Formula  Symmetry  Case  expt.  Functional  Remark  Result
Sr2AuO2Cl  R-3m  -  -  DFT (r2SCAN)  -  wavenumber of the lowest-lying optical phonon at the Brillouin zone centre (negative if imaginary) 54.68 cm⁻¹; average lattice thermal conductivity at 300 K 3.554 W/m·K; κ_lat ⊥ c at 300 K 3.978 W/m·K; κ_ph ∥ c at 300 K 2.705 W/m·K; average κ_L at 300 K (isotopically pure) 3.585 W/m·K
ordered Mg1.5Hg0.5MnSe3  P3m1  -  -  DFT-PBEsol  not the ground state  V/N 26.0 Å³/atom
ordered Ba0.5Ca0.5Mo2O4  Amm2  ε = +3.6% along [001], all other strain components zero  -  DFT-PBEsol  -  density of states within about 0.4 eV of the Fermi energy 0.326 states/eV per atom; elastic strain energy 15.43 meV atom⁻¹; uniaxial tensile stress (negative in compression) 11.59 GPa
Mg2SnPbS2Se2  Cm  -  -  DFT (r2SCAN)  -  heat of formation -1.00 eV/atom
V9Ti2Re  Cmmm  +3% (010) biaxial strain, out-of-plane dimension fixed  -  hybrid DFT (HSE06)  -  density of states within about 0.4 eV of the Fermi energy 1.047 states/eV per atom; elastic strain energy 31.22 meV atom⁻¹; ⟨σ_∥⟩ (tension positive) 11.04 GPa
In3P2As  Imm2  -  -  MS0  -  harmonic average of the effective mass of holes over crystal directions 0.118 m_e
Ta8Ir  I4/mmm  -  -  DFT (r2SCAN)  -  V/N 17.5 Å³/atom
brownmillerite Sr2In2O5  -  -  -  DFT-PBEsol  -  wavenumber of the lowest-lying optical phonon at the Brillouin zone centre (negative if imaginary) 69.12 cm⁻¹
ordered Cd0.6Zn0.2Hg0.2Se0.6Te0.4  Cm  -  -  DFT (r2SCAN)  -  average distance from Zn to its 4 nearest neighbors 2.547 Å; average distance from Hg to its 4 nearest neighbors 2.784 Å
orthorhombic BaTiO3  -  +1.12% shear deformation between [100] and [001]  unstrained BaTiO3 (tetragonal, P4mm): band gap 3.3 eV  B3PW91  -  theoretical energy gap 4.11 eV
Cd2Hg3S3Se2  Imm2  -  -  DFT (r2SCAN)  -  unit-cell parameter a 4.257 Å; lattice parameter b 4.260 Å; unit-cell edge length c 29.91 Å; ρ 6.615 g/cm^3; mean nearest-neighbour distance 2.581 Å
ordered W0.5Mo0.5S1.5Te0.5  P3m1  -  -  PBEsol+SOC  -  theoretical energy gap 0.16 eV
SnAsSe  Pnna  -  -  r2SCAN+D3(BJ)  doubtful  electron effective mass 0.39 m_e
HfZr3I8  R3m  -  -  rVV10  -  harmonic average of the effective mass of holes over crystal directions 0.567 m_e; VRH shear modulus G 18.56 GPa; isotropic Young's modulus in the Voigt–Reuss–Hill (VRH) scheme 46.60 GPa; elastic stiffness c11 86.68 GPa; elastic stiffness c12 17.88 GPa
Ca2AuZn2  Immm  -  -  hybrid DFT (HSE06)  -  Debye temperature derived from elastic moduli 237.9 K
PdGeS4  C2/m  -  -  optB86b-vdW  -  V/N 19.1 Å³/atom
Sc4AsSe3  Cmmm  +3% biaxial strain in the (001) plane  -  vdW-DF2  -  V/N 23.1 Å³/atom
Rb2Na2HfS4  C222  -  -  DFT-PBEsol  without LO-TO splitting  highest phonon wavenumber at q = 0 (without LO–TO splitting) 368 cm⁻¹
YZrN2  C2/m  -  -  WC  -  density of states within about 0.4 eV of the Fermi energy 0.249 states/eV per atom
CaLaNi2Si4  Amm2  at 4 GPa  -  DFT (r2SCAN)  without LO-TO splitting  highest phonon wavenumber at q = 0 (without LO–TO splitting) 412 cm⁻¹
RuPtO4  Cmmm  -  -  HSE12s+SOC  -  VRH shear modulus G 116.2 GPa; isotropic Young's modulus in the Voigt–Reuss–Hill (VRH) scheme 309.0 GPa; Voigt-Reuss-Hill Poisson ratio ν_VRH 0.329; longitudinal acoustic velocity (polycrystalline average) 6.899 km/s; shear sound speed (polycrystalline) 3.480 km/s; Debye temperature derived from elastic moduli 532.4 K
Ca2Ga4Se7S  Pm  -  -  DD-PBE0  -  theoretical energy gap 2.88 eV
Nb3S3SeTe2  Cm  -  -  r2SCAN+D3(BJ)  -  ρ 5.775 g/cm^3; mean nearest-neighbour distance 2.551 Å; unit-cell parameter a 5.970 Å; lattice parameter b 10.33 Å; unit-cell edge length c 6.821 Å; interaxial angle β in the conventional cell 104.2 °
Hf2Cr3Mn  R-3m  -  -  PET-OMat-S (machine-learned potential)  -  wavenumber of the lowest-lying optical phonon at the Brillouin zone centre (negative if imaginary) 157.5 cm⁻¹
BaZrS3  R-3c  -  -  MS1  -  electron effective mass 0.37 m_e
SiO2  C2221  -  SiO2 (rutile (stishovite), P42/mnm): highest zone-centre phonon 967 cm⁻¹ (Raman scattering)  PET-OMAD-S (machine-learned potential)  without LO-TO splitting  highest phonon wavenumber at q = 0 (without LO–TO splitting) 1231 cm⁻¹
CaMoSe4  I41/a  -  -  PET-OMat-S (machine-learned potential)  -  elastic stiffness c44 8.65 GPa; Voigt-Reuss-Hill Poisson ratio ν_VRH 0.374; longitudinal acoustic velocity (polycrystalline average) 3.105 km/s; shear sound speed (polycrystalline) 1.393 km/s; Debye temperature derived from elastic moduli 154.2 K
YScSb2  R-3m  -  -  hybrid DFT (HSE06)  -  theoretical energy gap 0.00 eV
Ti2MoCu  P4/mmm  -  -  DFT-PBEsol  without LO-TO splitting  highest phonon wavenumber at q = 0 (without LO–TO splitting) 299 cm⁻¹
NbCoMo4  Cmm2  biaxially strained by +1.6% in the (001) plane  -  SCAN  -  density of states within about 0.2 eV of the Fermi energy 0.729 states/eV per atom
LaNiO3  Imma  +1.5% shear deformation between [010] and [001]  -  PBEsol+DMFT  -  largest persistent d-electron local moment in the paramagnet 0.542 μB; largest instantaneous d-electron local moment 1.342 μB; ratio of the quasiparticle effective mass to the band mass 2.632
K2AgYI6  R3  -  -  DFT-PBEsol  -  harmonic average of the effective mass of holes over crystal directions 0.705 m_e; VRH shear modulus G 4.39 GPa; isotropic Young's modulus in the Voigt–Reuss–Hill (VRH) scheme 12.27 GPa; elastic stiffness c11 29.90 GPa; elastic stiffness c12 21.28 GPa